Simulation summary

NbHS2 [#160] / perturbation theory (r2SCAN) / ε∞ used in AMSET: 9.3
ordered HgI1.5Br0.5 [#8] / r2SCAN+rVV10 / εs: 15.6
tetragonal GeS2 [#122] / r2SCAN+rVV10 / volume: 23.3 Å^3/atom [lab value: volume 22.88 Å³/atom (diffraction)]
Hf2AsTe4Br [#25] / rev-vdW-DF2 / volume: 27.7 Å^3/atom